Relaxed structures from a DFT study of Li on As's site in As2Te3 (C2/m)

They can include metastable forms and reference structures, such as a clean host or a free molecule. Learned potentials proposed many of the starting structures, and made any amorphous part.

A periodic cell (As19LiTe30, charge -2), relaxed in r2SCAN+rVV10 with forces of up to 0.11 eV/Å left:
50
Lattice="-0.8559 0 9.9521 7.3066 -10.0542 0.0239 7.3066 10.0542 0.0239" pbc="T T T"
Te 5.392 -5.952 0.348
Te 5.394 5.962 0.349
Te 5.321 -1.982 0.378
Te 12.806 0.002 0.364
Te 5.317 1.989 0.377
As 10.15 -4.077 1.349
As 10.146 4.081 1.351
As 10.301 0.003 1.459
As 2.779 -1.903 1.599
As 2.775 1.911 1.594
Te 7.477 -3.917 2.697
Te 7.615 -0.001 2.724
Te 7.474 3.923 2.695
Te 7.414 -8.014 2.834
Te 7.414 8.019 2.834
Te 3.556 -4.012 3.408
Te 11.085 -2.038 3.352
Te 3.566 0.006 3.378
Te 11.084 2.042 3.354
Te 3.558 4.016 3.406
As 8.338 -5.987 4.184
As 8.617 -2.005 4.203
As 8.614 2.007 4.198
As 8.336 5.99 4.183
Li 1.108 0.001 4.468
As 5.259 -1.995 5.728
As 5.26 2.002 5.728
As 5.358 -5.989 5.776
As 12.585 0.006 5.8
As 5.36 5.996 5.776
Te 2.752 -1.997 6.529
Te 2.754 2.002 6.531
Te 10.181 -4.007 6.561
Te 10.142 0.002 6.648
Te 10.178 4.012 6.563
Te 6.352 -8.032 7.24
Te 6.314 -3.946 7.248
Te 6.27 0.002 7.203
Te 6.352 8.039 7.237
Te 6.315 3.951 7.251
As 3.544 -3.966 8.589
As 10.94 -2.032 8.593
As 3.499 0.001 8.612
As 10.94 2.039 8.595
As 3.545 3.972 8.589
Te 8.347 -6.014 9.576
Te 8.428 -1.972 9.61
Te 1.003 0.002 9.644
Te 8.426 1.977 9.608
Te 8.347 6.018 9.579

A periodic cell (As19LiTe30), relaxed in r2SCAN+rVV10:
50
Lattice="-0.8559 0 9.9521 7.3066 -10.0542 0.0239 7.3066 10.0542 0.0239" pbc="T T T"
Te 5.461 -6.025 0.24
Te 5.496 -2.04 0.188
Te 12.704 -0.054 0.415
Te 5.299 1.981 0.494
Te 5.43 6.031 0.48
As 3.011 -2.088 1.191
As 10.157 -4.086 1.442
As 10.152 -0.08 1.423
As 10.263 4.021 1.421
As 2.56 1.905 1.496
Te 7.449 -3.936 2.578
Te 7.27 -7.947 2.661
Te 7.466 0.062 2.681
Te 7.643 4.162 2.833
Te 7.945 8.468 3.18
Te 3.903 -4.017 3.256
Te 10.873 -2.055 3.426
Te 11.017 1.989 3.383
Te 3.478 3.931 3.428
Te 3.014 -0.149 3.506
As 8.25 -5.976 4.098
As 8.394 -1.978 4.165
As 8.537 2.051 4.197
As 8.868 6.117 4.421
Li 0.711 0.728 5.006
As 5.231 -6.107 5.584
As 5.239 -1.994 5.693
As 12.484 -0.098 5.791
As 5.366 2.032 5.779
As 5.452 5.987 5.824
Te 2.76 -2.025 6.519
Te 10.077 3.965 6.533
Te 10.264 -4.087 6.599
Te 2.867 2.081 6.631
Te 10.037 -0.074 6.66
Te 6.278 -8.086 7.103
Te 6.261 -4.058 7.08
Te 6.282 -0.014 7.23
Te 6.438 3.98 7.331
Te 6.336 8.029 7.303
As 3.609 -4.12 8.365
As 10.928 -2.127 8.617
As 3.634 0.132 8.636
As 10.879 1.889 8.65
As 3.603 4.003 8.676
Te 1.053 -0.019 9.538
Te 8.406 5.969 9.522
Te 8.362 -6.012 9.575
Te 8.392 -2.072 9.617
Te 8.385 1.962 9.651

A periodic cell (As19LiTe30, charge -2), relaxed in r2SCAN+rVV10:
50
Lattice="-0.8559 0 9.9521 7.3066 -10.0542 0.0239 7.3066 10.0542 0.0239" pbc="T T T"
Te 5.422 -2.026 0.324
Te 5.422 2.026 0.324
Te 5.397 -6.062 0.364
Te 5.395 6.063 0.364
Te 12.644 0.002 0.47
As 2.914 -1.945 1.362
As 10.112 0 1.369
As 2.913 1.944 1.359
As 10.188 -4.058 1.472
As 10.19 4.054 1.471
Te 7.32 -0.001 2.576
Te 7.449 -4.112 2.71
Te 7.449 4.109 2.71
Te 7.541 -8.034 2.925
Te 7.542 8.032 2.924
Te 3.739 -4.099 3.4
Te 10.823 -1.978 3.401
Te 3.763 -0.001 3.38
Te 10.828 1.973 3.402
Te 3.739 4.098 3.398
As 8.314 -2.01 4.108
As 8.316 2.007 4.106
As 1.3 -0.002 4.312
As 8.612 -6.057 4.375
As 8.612 6.052 4.374
As 5.178 -2.027 5.649
As 5.178 2.032 5.65
As 5.295 -6.019 5.787
As 5.298 6.021 5.791
As 12.716 -0.002 5.88
Te 10.136 -3.968 6.625
Te 2.723 -2.042 6.562
Te 10.217 -0.002 6.574
Te 2.721 2.043 6.562
Te 10.135 3.966 6.625
Te 6.193 0.001 7.076
Te 6.278 -3.978 7.221
Te 6.277 3.977 7.224
Te 6.339 -8.012 7.332
Te 6.341 8.01 7.336
Li 3.631 0 8.495
As 3.616 -4.002 8.597
As 10.865 -2.01 8.6
As 10.867 2.008 8.597
As 3.615 4.003 8.598
Te 8.384 -6.072 9.638
Te 8.342 -2.028 9.571
Te 8.343 2.024 9.572
Te 8.386 6.069 9.638
Te 1.039 -0.002 9.717

A periodic cell (As19LiTe30), relaxed in r2SCAN+rVV10:
50
Lattice="-0.8559 0 9.9521 7.3066 -10.0542 0.0239 7.3066 10.0542 0.0239" pbc="T T T"
Te 4.957 -1.686 0.131
Te 5.298 -6.001 0.346
Te 5.391 6.111 0.372
Te 12.653 -0.023 0.466
Te 5.641 2.189 0.454
As 10.138 -4.024 1.389
As 10.085 -0.073 1.415
As 3.149 2.036 1.419
As 10.069 3.873 1.452
As 2.693 -2.173 1.694
Te 7.415 -4.079 2.618
Te 7.359 -0.041 2.594
Te 7.544 -8.08 2.81
Te 7.483 4.088 2.88
Te 7.547 7.971 3.162
Te 3.711 4.091 3.327
Te 3.837 -4.143 3.447
Te 10.814 -2.034 3.423
Te 3.762 -0.039 3.423
Te 10.865 1.932 3.383
As 8.29 -2.043 4.118
As 8.355 1.968 4.179
As 8.543 -6.097 4.258
As 1.317 0.09 4.386
As 8.772 6.031 4.647
As 5.044 -2.118 5.532
As 5.17 2.024 5.63
As 5.193 -6.016 5.761
As 5.37 6.042 5.801
As 12.722 0.007 5.88
Te 2.568 -2.058 6.499
Te 10.206 -0.002 6.548
Te 2.658 2.085 6.501
Te 10.193 -4 6.616
Te 9.983 3.934 6.634
Te 6.249 -0.044 6.897
Te 6.143 -3.991 7.166
Te 6.313 3.961 7.203
Te 6.313 -8.006 7.34
Te 6.358 8.054 7.373
Li 4.087 0.554 8.327
As 3.307 -4.079 8.493
As 10.882 -1.986 8.564
As 3.685 4.125 8.605
As 10.918 1.94 8.691
Te 8.348 -2.025 9.518
Te 8.461 -6.098 9.615
Te 1.704 -0.233 9.576
Te 8.35 1.96 9.61
Te 8.195 5.973 9.719

A periodic cell (As19LiTe30), relaxed in r2SCAN+rVV10 with forces of up to 0.11 eV/Å left:
50
Lattice="-0.8559 0 9.9521 7.3066 -10.0542 0.0239 7.3066 10.0542 0.0239" pbc="T T T"
Te 5.353 -6.035 0.346
Te 12.721 -0.038 0.308
Te 5.261 -2.015 0.399
Te 5.334 1.977 0.376
Te 5.39 5.944 0.364
As 10.278 -0.143 1.322
As 2.602 -2.059 1.368
As 2.7 2.039 1.353
As 10.177 -4.136 1.467
As 10.173 4.001 1.577
Te 7.489 -4.015 2.735
Te 7.43 -8.103 2.792
Te 7.401 8.049 2.855
Te 7.729 -0.004 2.955
Te 7.575 3.904 2.985
Te 5.011 -0.063 3.32
Te 3.599 -3.975 3.366
Te 11.035 -2.115 3.364
Te 11.175 2.018 3.396
Te 3.581 3.942 3.367
As 8.348 -6.083 4.179
As 8.398 6.079 4.272
As 8.595 -2.185 4.356
As 8.863 2.198 4.667
Li 0.808 0.006 4.766
As 5.181 -6.076 5.674
As 5.297 -1.977 5.687
As 12.396 -0.051 5.701
As 5.365 1.838 5.666
As 5.325 5.968 5.778
Te 2.788 -1.952 6.428
Te 2.863 1.934 6.427
Te 10.105 -4.112 6.574
Te 9.947 -0.067 6.624
Te 9.96 4.06 6.584
Te 6.198 -8.102 7.098
Te 6.24 8.053 7.18
Te 6.207 -4.17 7.27
Te 6.337 -0.071 7.273
Te 6.322 4.015 7.32
As 3.539 -0.02 8.541
As 10.861 -2.171 8.553
As 10.77 2.021 8.576
As 3.683 3.945 8.553
As 3.617 -3.991 8.661
Te 0.988 -0.001 9.496
Te 8.366 -6.139 9.626
Te 8.367 -2.108 9.617
Te 8.316 1.986 9.688
Te 8.308 6.05 9.722

A periodic cell (As19LiTe30, charge -2), relaxed in r2SCAN+rVV10:
50
Lattice="-0.8559 0 9.9521 7.3066 -10.0542 0.0239 7.3066 10.0542 0.0239" pbc="T T T"
Te 5.406 -5.973 0.328
Te 5.324 -1.989 0.402
Te 12.786 0.001 0.356
Te 5.335 1.995 0.41
Te 5.408 5.981 0.355
As 10.146 -4.094 1.337
As 10.147 4.095 1.343
As 10.29 -0.009 1.444
As 2.754 -1.896 1.635
As 2.756 1.915 1.618
Te 7.476 -3.945 2.674
Te 7.566 0.002 2.669
Te 7.496 3.95 2.706
Te 7.406 -7.999 2.808
Te 7.412 8.003 2.835
Te 11.028 -2.033 3.349
Te 11.05 2.019 3.348
Te 3.588 -4.022 3.389
Te 3.489 0.018 3.447
Te 3.564 4.032 3.393
As 8.351 -5.982 4.183
As 8.551 -1.988 4.173
As 8.58 1.983 4.186
As 8.375 5.991 4.206
Li 0.962 0.013 4.521
As 5.284 -1.986 5.743
As 5.36 -5.996 5.786
As 12.586 0 5.784
As 5.312 2.003 5.774
As 5.411 6.001 5.82
Te 2.783 -1.997 6.536
Te 2.812 2.026 6.545
Te 10.216 -4.013 6.555
Te 10.123 -0.01 6.605
Te 10.178 4.012 6.56
Te 6.36 -8.055 7.231
Te 6.314 -0.005 7.248
Te 6.33 -3.956 7.253
Te 6.369 3.964 7.3
Te 6.374 8.067 7.266
As 3.538 -3.941 8.589
As 10.914 -2.048 8.573
As 10.905 2.046 8.579
As 3.559 3.957 8.599
As 3.519 0.008 8.679
Te 8.346 -6.038 9.554
Te 8.405 -1.996 9.584
Te 8.399 1.991 9.592
Te 8.337 6.042 9.578
Te 0.995 0.007 9.671

A periodic cell (As19LiTe30, charge -2), relaxed in r2SCAN+rVV10:
50
Lattice="-0.8559 0 9.9521 7.3066 -10.0542 0.0239 7.3066 10.0542 0.0239" pbc="T T T"
Te 5.463 -6.04 0.37
Te 5.377 -2.048 0.37
Te 12.775 -0.023 0.419
Te 5.417 1.983 0.384
Te 5.443 5.981 0.376
As 10.2 -4.08 1.341
As 2.759 -2.171 1.412
As 10.242 3.94 1.433
As 10.242 -0.063 1.452
As 2.841 2.055 1.522
Te 7.468 -3.985 2.708
Te 7.556 -0.024 2.702
Te 7.504 3.926 2.76
Te 7.495 -8.027 2.886
Te 7.506 7.985 2.903
Te 3.649 -4.092 3.425
Te 11.006 -2.047 3.402
Te 11.034 1.963 3.386
Te 3.621 4.068 3.419
Te 3.732 -0.048 3.603
As 8.398 -5.984 4.237
As 8.525 -2.039 4.199
As 8.553 1.963 4.232
As 8.439 5.953 4.26
Li 1.179 -0.005 4.573
As 4.907 1.671 5.297
As 5.047 -2.03 5.566
As 5.258 -6.066 5.793
As 12.646 -0.03 5.881
As 5.453 6 5.853
Te 10.226 -4.019 6.6
Te 2.652 -2.044 6.634
Te 2.669 1.994 6.617
Te 10.081 3.963 6.645
Te 10.161 -0.026 6.654
Te 6.179 -0.046 6.937
Te 6.21 -4.014 7.18
Te 6.312 3.96 7.23
Te 6.303 -8.047 7.329
Te 6.361 8.058 7.375
As 3.749 3.935 8.514
As 3.635 -4.027 8.567
As 10.953 -2.074 8.614
As 3.573 -0.032 8.636
As 10.925 1.957 8.626
Te 8.437 -6.094 9.644
Te 8.397 -2.027 9.575
Te 8.385 1.964 9.635
Te 1.064 -0.009 9.717
Te 8.369 5.992 9.681

A periodic cell (As39LiTe60), relaxed in r2SCAN+rVV10:
100
Lattice="-14.6132 0 -0.0479 -6.4507 10.0542 -9.9761 -6.4507 -10.0542 -9.9761" pbc="T T T"
Te -14.862 0.012 -19.565
As -17.376 0.012 -18.712
Te -20.042 0.011 -17.082
Te -12.556 -2.004 -16.975
Te -12.586 2.036 -16.983
Te -16.473 -2.025 -16.602
Te -22.803 0.011 -16.568
Te -16.499 2.031 -16.607
As -11.571 -4.017 -15.573
As -11.602 4.048 -15.58
As -18.882 2.179 -15.457
As -18.827 -2.198 -15.405
Li -11.73 0.034 -15.12
As -15.149 -3.996 -14.481
As -15.169 4.002 -14.484
As -22.298 -1.97 -14.395
As -15.182 0 -14.443
As -22.3 1.985 -14.395
Te -17.608 -4.029 -13.444
Te -10.147 -1.951 -13.404
Te -17.606 0.009 -13.355
Te -10.151 1.97 -13.404
Te -17.611 4.04 -13.422
Te -10.178 -6.04 -13.31
Te -10.178 6.054 -13.307
Te -14.045 -2 -12.957
Te -14.049 2.01 -12.962
Te -14.065 -5.995 -12.919
Te -14.058 6.004 -12.93
Te -21.264 -4.098 -12.761
Te -21.256 0.01 -12.822
Te -21.264 4.109 -12.76
As -9.33 -7.989 -11.419
As -16.588 -6.106 -11.385
As -9.265 -4.029 -11.357
As -16.658 -1.999 -11.434
As -9.301 0.014 -11.445
As -16.652 2.026 -11.436
As -9.256 4.054 -11.351
As -16.569 6.104 -11.408
As -9.333 8.008 -11.416
Te -11.874 -8.007 -10.392
Te -11.844 0.005 -10.39
Te -11.873 8.015 -10.387
Te -11.857 -3.995 -10.347
Te -19.164 -2.043 -10.329
Te -19.158 2.064 -10.325
Te -11.852 4.012 -10.344
Te -19.152 -6.114 -10.236
Te -19.135 6.115 -10.243
Te -15.635 -8.001 -9.701
Te -15.648 -4.012 -9.698
Te -8.343 -1.999 -9.657
Te -15.674 0.008 -9.74
Te -8.339 2.019 -9.653
Te -15.631 4.03 -9.701
Te -15.62 8.021 -9.717
Te -8.381 -6.016 -9.628
Te -8.37 6.035 -9.625
As -10.932 -5.984 -8.58
As -18.15 -4.002 -8.556
As -10.893 -1.994 -8.634
As -18.191 0.017 -8.598
As -10.892 2.013 -8.633
As -18.136 4.03 -8.557
As -10.923 6.005 -8.571
As -18.287 -7.993 -8.519
As -18.278 8.009 -8.537
Te -13.514 -1.973 -7.163
Te -13.511 1.98 -7.165
Te -13.528 -5.961 -7.082
Te -6.177 -3.984 -7.096
Te -6.177 0.021 -7.111
Te -6.159 4.02 -7.094
Te -13.509 5.98 -7.061
Te -9.993 -3.997 -6.669
Te -17.266 -1.989 -6.679
Te -17.26 2 -6.677
Te -9.983 4.002 -6.676
Te -17.27 -6.008 -6.612
Te -9.966 0.006 -6.649
Te -17.241 6.022 -6.61
As -12.429 -3.943 -5.614
As -5.097 -1.982 -5.593
As -12.421 0.004 -5.647
As -5.093 2.018 -5.593
As -12.418 3.948 -5.615
As -8.675 -1.989 -4.431
As -15.89 0.004 -4.372
As -8.679 2.004 -4.431
As -15.872 4.031 -4.353
As -15.87 -4.016 -4.349
Te -11.1 -1.995 -3.378
Te -3.744 0.006 -3.368
Te -11.107 2.004 -3.379
Te -7.565 0.009 -2.927
Te -14.841 -1.983 -2.839
Te -14.843 1.989 -2.837
As -10.166 0.002 -1.381
Te -12.722 -0.002 -0.28

A periodic cell (As39LiTe60, charge -2), relaxed in r2SCAN+rVV10:
100
Lattice="-14.6132 0 -0.0479 -6.4507 10.0542 -9.9761 -6.4507 -10.0542 -9.9761" pbc="T T T"
Te -14.745 0.001 -19.585
As -17.315 0.009 -18.467
Te -12.658 -2.041 -16.96
Te -19.856 0.007 -17.048
Te -12.651 2.064 -16.96
Te -16.356 -2.031 -16.583
Te -23.668 -0.008 -16.623
Te -16.355 2.025 -16.579
As -11.642 -4.026 -15.564
As -18.784 -2.005 -15.525
As -18.785 2.033 -15.524
As -11.637 4.044 -15.547
Li -11.523 0.008 -15.328
As -22.455 -2.023 -14.401
As -15.124 -0.019 -14.361
As -22.445 2.001 -14.39
As -15.101 -4.061 -14.323
As -15.105 4.034 -14.343
Te -10.225 -6.053 -13.268
Te -17.544 -4.025 -13.326
Te -10.266 -1.984 -13.305
Te -17.55 -0.004 -13.32
Te -10.256 1.98 -13.303
Te -17.545 4.014 -13.344
Te -10.216 6.052 -13.264
Te -21.343 -4.011 -12.859
Te -21.345 -0.019 -12.901
Te -14.015 -6.065 -12.805
Te -14.037 -2.032 -12.826
Te -14.038 2.003 -12.837
Te -21.329 3.989 -12.849
Te -14.027 6.042 -12.81
As -9.33 -4.056 -11.363
As -16.634 -2.058 -11.374
As -9.324 -0.013 -11.405
As -16.628 2.018 -11.377
As -9.322 4.035 -11.36
As -9.291 -8.065 -11.317
As -16.664 -6.111 -11.327
As -16.681 6.082 -11.338
As -9.297 8.04 -11.322
Te -19.183 -6.027 -10.291
Te -11.865 -4.023 -10.265
Te -19.165 -2.006 -10.282
Te -11.851 0.004 -10.291
Te -19.165 1.993 -10.29
Te -11.86 4.026 -10.274
Te -19.202 6.016 -10.303
Te -11.84 8.06 -10.25
Te -11.834 -8.056 -10.244
Te -15.655 -0.002 -9.654
Te -15.678 4.041 -9.651
Te -15.679 -8.034 -9.596
Te -8.331 -5.995 -9.628
Te -15.669 -4.042 -9.638
Te -8.353 -2.006 -9.642
Te -8.353 2.002 -9.642
Te -8.337 5.996 -9.626
Te -15.687 8.015 -9.611
As -18.225 -4.041 -8.59
As -10.874 -1.986 -8.558
As -18.172 0.009 -8.554
As -10.871 2.018 -8.557
As -18.234 4.057 -8.605
As -10.873 -6.004 -8.539
As -10.878 6.029 -8.547
As -18.272 -8.117 -8.366
As -18.277 8.139 -8.367
Te -13.461 -6.025 -7.054
Te -6.193 -3.965 -7.059
Te -13.497 -2.005 -7.083
Te -6.188 0.002 -7.059
Te -13.496 2.029 -7.09
Te -6.203 3.978 -7.077
Te -13.467 6.05 -7.061
Te -17.315 -6.031 -6.598
Te -9.954 -4.001 -6.599
Te -17.264 -2.013 -6.605
Te -9.979 0.004 -6.607
Te -17.272 2.01 -6.611
Te -9.96 4.007 -6.602
Te -17.323 6.023 -6.616
As -12.38 -3.989 -5.55
As -5.101 -1.99 -5.556
As -12.42 0.015 -5.596
As -5.109 2.012 -5.568
As -12.39 4.022 -5.561
As -15.95 -4.03 -4.36
As -15.955 -0.011 -4.386
As -15.96 4.002 -4.362
As -8.664 -2.006 -4.311
As -8.664 1.983 -4.31
Te -11.118 -1.999 -3.327
Te -3.761 0.002 -3.27
Te -11.115 2.006 -3.32
Te -14.855 -2.015 -2.868
Te -14.852 1.999 -2.871
Te -7.567 -0.008 -2.815
As -10.205 -0.013 -1.254
Te -12.745 0.007 -0.226

A periodic cell (As39LiTe60, charge -2), relaxed in r2SCAN+rVV10:
100
Lattice="-14.6132 0 -0.0479 -6.4507 10.0542 -9.9761 -6.4507 -10.0542 -9.9761" pbc="T T T"
Te -14.745 0.012 -19.611
As -17.309 -0.006 -18.507
Te -19.865 0.009 -17.104
Te -12.674 -2.056 -17.029
Te -12.665 2.066 -17.006
Te -16.371 -2.033 -16.608
Te -23.657 -0.002 -16.561
Te -16.376 2.034 -16.603
As -11.667 -4.049 -15.614
As -18.811 -2.022 -15.583
As -18.819 2.036 -15.579
As -11.658 4.057 -15.589
Li -11.56 -0.008 -15.383
As -22.599 1.812 -14.7
As -22.501 -2.071 -14.489
As -15.108 -4.066 -14.356
As -15.153 -0.02 -14.415
As -15.126 4.035 -14.382
Te -17.552 -4.046 -13.356
Te -17.569 0.003 -13.351
Te -10.282 1.978 -13.371
Te -17.564 4.046 -13.365
Te -10.233 -6.066 -13.312
Te -10.296 -2.008 -13.347
Te -10.177 6.067 -13.316
Te -21.391 -0.04 -13.063
Te -21.354 -4.043 -12.9
Te -14.055 -2.029 -12.868
Te -14.063 2.005 -12.88
Te -21.327 4.034 -12.901
Te -14.011 -6.051 -12.821
Te -14.035 6.044 -12.84
As -9.316 -0.017 -11.487
As -9.227 4.021 -11.473
As -9.333 -4.055 -11.412
As -16.653 -2.056 -11.432
As -16.641 2.011 -11.432
As -16.614 6.078 -11.388
As -9.289 8.043 -11.363
As -9.297 -8.066 -11.348
As -16.651 -6.111 -11.349
Te -19.199 -2.014 -10.364
Te -19.196 2.017 -10.363
Te -11.832 -8.054 -10.275
Te -19.173 -6.071 -10.298
Te -11.869 -4.019 -10.303
Te -11.852 0.01 -10.343
Te -11.843 4.029 -10.343
Te -19.189 6.058 -10.327
Te -11.83 8.052 -10.294
Te -8.335 -5.995 -9.666
Te -15.686 -4.023 -9.669
Te -8.351 -2.005 -9.707
Te -15.678 0.001 -9.708
Te -8.331 1.999 -9.733
Te -15.675 4.019 -9.679
Te -8.335 6 -9.681
Te -15.679 -8.028 -9.611
Te -15.691 8.017 -9.641
As -10.864 2.038 -8.657
As -10.879 -5.988 -8.58
As -18.242 -4.014 -8.633
As -10.866 -1.971 -8.607
As -18.206 -0.004 -8.625
As -18.215 3.991 -8.619
As -10.87 5.991 -8.619
As -18.361 7.98 -8.54
As -18.272 -8.081 -8.397
Te -13.499 2.017 -7.163
Te -13.477 -6.011 -7.109
Te -6.222 -3.964 -7.114
Te -13.494 -1.987 -7.145
Te -6.223 0 -7.139
Te -6.233 3.97 -7.14
Te -13.483 6.041 -7.123
Te -17.308 -1.988 -6.694
Te -9.967 0.011 -6.652
Te -17.32 1.996 -6.697
Te -9.97 4.004 -6.653
Te -17.35 5.996 -6.656
Te -17.334 -5.99 -6.639
Te -9.968 -3.988 -6.641
As -12.41 0.026 -5.656
As -12.4 -3.978 -5.61
As -5.131 -1.981 -5.623
As -5.153 2 -5.633
As -12.408 4.011 -5.64
As -15.881 -4.019 -4.367
As -8.65 -1.978 -4.354
As -15.908 -0.004 -4.374
As -15.957 3.986 -4.391
As -8.64 1.989 -4.329
Te -11.092 -1.985 -3.355
Te -11.092 2.005 -3.352
Te -3.742 0.01 -3.326
Te -14.832 -1.973 -2.87
Te -14.834 2.008 -2.886
Te -7.545 0.002 -2.836
As -10.192 -0.007 -1.29
Te -12.739 0.013 -0.261

A periodic cell (As19LiTe30), relaxed in r2SCAN+rVV10:
50
Lattice="-0.8559 0 9.9521 7.3066 -10.0542 0.0239 7.3066 10.0542 0.0239" pbc="T T T"
Te 5.484 2.049 0.184
Te 5.451 6.022 0.229
Te 12.685 0.061 0.404
Te 5.388 -6.021 0.479
Te 5.261 -1.97 0.5
As 3.003 2.101 1.186
As 10.259 -4.026 1.421
As 10.146 0.081 1.429
As 10.117 4.097 1.447
As 2.519 -1.896 1.475
Te 7.403 3.929 2.568
Te 7.201 7.943 2.608
Te 7.447 -0.053 2.691
Te 7.623 -4.153 2.811
Te 7.901 -8.448 3.135
Te 3.875 4.014 3.255
Te 3.426 -3.923 3.431
Te 10.986 -1.992 3.384
Te 10.854 2.064 3.413
Te 2.953 0.15 3.503
As 8.178 5.992 4.08
As 8.505 -2.043 4.202
As 8.377 1.986 4.166
As 8.817 -6.105 4.387
Li 0.614 -0.725 4.944
As 5.227 6.111 5.595
As 5.252 1.993 5.711
As 5.368 -2.045 5.817
As 12.447 0.115 5.783
As 5.433 -5.984 5.851
Te 10.077 -3.966 6.525
Te 2.773 2.03 6.518
Te 2.853 -2.073 6.621
Te 9.993 0.076 6.648
Te 10.233 4.092 6.596
Te 6.263 4.055 7.096
Te 6.261 8.11 7.091
Te 6.322 -8.037 7.309
Te 6.293 0.004 7.257
Te 6.444 -3.993 7.371
As 3.601 4.115 8.349
As 10.857 -1.89 8.644
As 3.613 -0.125 8.614
As 10.886 2.145 8.611
As 3.579 -3.986 8.679
Te 8.4 -5.963 9.514
Te 1.035 0.031 9.527
Te 8.362 2.073 9.633
Te 8.33 6.016 9.562
Te 8.367 -1.957 9.661

A periodic cell (As19LiTe30), relaxed in r2SCAN+rVV10:
50
Lattice="-0.8559 0 9.9521 7.3066 -10.0542 0.0239 7.3066 10.0542 0.0239" pbc="T T T"
Te 5.322 -5.95 0.337
Te 12.745 0.04 0.312
Te 5.519 6.023 0.338
Te 5.354 1.98 0.412
Te 5.317 -1.985 0.575
As 2.618 2.153 1.331
As 10.213 0.027 1.356
As 10.049 4.049 1.411
As 10.311 -3.978 1.454
As 2.678 -1.957 1.731
Te 7.363 -7.878 2.622
Te 7.528 -3.945 2.648
Te 7.518 -0.015 2.662
Te 7.416 3.89 2.667
Te 7.314 7.925 2.759
Te 3.471 -4.127 3.331
Te 10.974 2.044 3.267
Te 11.02 -1.988 3.35
Te 3.583 3.933 3.402
Te 3.246 -0.19 3.977
As 8.372 -5.977 4.151
As 8.52 -1.989 4.164
As 8.517 1.967 4.177
As 8.25 5.938 4.191
Li 0.502 0.086 4.358
As 5.605 -2.04 5.74
As 5.431 -6.013 5.829
As 12.669 0.025 5.843
As 5.404 1.967 5.832
As 5.426 6.007 5.775
Te 2.975 -2.015 6.127
Te 10.216 4.059 6.518
Te 10.238 -4.065 6.573
Te 10.166 -0.038 6.565
Te 2.905 2.013 6.632
Te 6.428 8.053 7.227
Te 6.392 -8.043 7.318
Te 6.459 -4.019 7.319
Te 6.439 -0.048 7.313
Te 6.416 4.012 7.292
As 10.826 2.038 8.498
As 3.697 4.013 8.521
As 10.989 -2.031 8.578
As 3.564 0.048 8.746
As 3.569 -3.919 8.798
Te 8.331 1.943 9.513
Te 8.422 -5.999 9.557
Te 8.463 -2.083 9.599
Te 0.992 -0.009 9.649
Te 8.325 6.103 9.623

A periodic cell (As39LiTe60), relaxed in r2SCAN+rVV10:
100
Lattice="-14.6132 0 -0.0479 -6.4507 10.0542 -9.9761 -6.4507 -10.0542 -9.9761" pbc="T T T"
Te -14.832 0.054 -19.575
As -17.39 0.006 -18.509
Te -19.976 0.029 -17.084
Te -12.789 2.221 -17.119
Te -12.747 -2.059 -17.009
Te -16.448 -1.996 -16.591
Te -16.466 2.05 -16.587
Te -23.903 -0.224 -16.08
As -11.686 -4.034 -15.608
As -18.909 -1.978 -15.583
As -11.707 4.088 -15.559
As -18.906 2.03 -15.543
Li -12.055 0.194 -15.389
As -22.53 1.93 -14.406
As -15.068 -4.04 -14.29
As -22.057 -2.066 -14.3
As -15.132 -0.033 -14.333
As -15.175 4.043 -14.337
Te -10.062 -1.831 -13.797
Te -10.22 -5.981 -13.296
Te -17.513 -4.039 -13.28
Te -17.563 -0.03 -13.287
Te -17.603 4.025 -13.287
Te -10.3 2.013 -13.212
Te -10.27 6.063 -13.24
Te -14.057 2.013 -12.855
Te -21.39 4.027 -12.869
Te -14.004 -6.039 -12.783
Te -13.991 -1.998 -12.817
Te -21.284 0.022 -12.82
Te -14.092 6.043 -12.806
Te -21.25 -4.093 -12.685
As -16.669 2.012 -11.383
As -9.348 4.048 -11.375
As -9.387 -8.048 -11.326
As -16.584 -6.075 -11.327
As -9.353 -4.027 -11.254
As -16.61 -2.013 -11.337
As -9.32 0.076 -11.312
As -16.668 6.065 -11.338
As -9.34 8.034 -11.32
Te -11.912 -8.018 -10.254
Te -19.141 -2.05 -10.269
Te -11.871 0.01 -10.256
Te -19.201 1.975 -10.341
Te -11.904 4.037 -10.262
Te -19.232 6.072 -10.277
Te -11.889 8.054 -10.264
Te -19.15 -6.058 -10.245
Te -11.899 -3.972 -10.248
Te -15.714 -8.076 -9.562
Te -8.409 -5.922 -9.613
Te -15.64 -4.019 -9.591
Te -8.37 -1.984 -9.552
Te -15.669 0.028 -9.628
Te -8.382 2.004 -9.627
Te -15.705 4.038 -9.646
Te -8.376 6.037 -9.612
Te -15.738 8.039 -9.581
As -18.208 0.062 -8.563
As -18.241 4.041 -8.557
As -18.448 -8.001 -8.538
As -10.996 -5.997 -8.481
As -18.156 -3.963 -8.499
As -10.912 -1.953 -8.503
As -10.946 2.066 -8.519
As -10.913 6.041 -8.545
As -18.398 7.988 -8.473
Te -6.203 -3.925 -7.057
Te -6.214 0.029 -7.068
Te -13.498 2.051 -7.059
Te -6.24 3.967 -7.108
Te -13.512 6.037 -7.078
Te -13.523 -6.003 -7.043
Te -13.512 -1.966 -7.03
Te -17.38 5.979 -6.713
Te -10.014 -4.003 -6.556
Te -17.302 -1.973 -6.597
Te -9.992 0.029 -6.567
Te -17.313 2.037 -6.649
Te -9.981 4.033 -6.622
Te -17.364 -6.076 -6.525
As -5.144 -1.949 -5.551
As -5.14 2.034 -5.564
As -12.418 -3.945 -5.488
As -12.42 0.04 -5.527
As -12.402 4.054 -5.547
As -16.013 -4.026 -4.374
As -8.712 -1.991 -4.328
As -15.949 0.019 -4.318
As -8.663 1.988 -4.307
As -15.915 4.024 -4.285
Te -11.161 -1.993 -3.335
Te -3.788 0.035 -3.278
Te -11.099 2.042 -3.308
Te -14.899 -2.006 -2.85
Te -7.605 -0.013 -2.805
Te -14.874 2.013 -2.801
As -10.215 0 -1.25
Te -12.803 0.014 -0.284
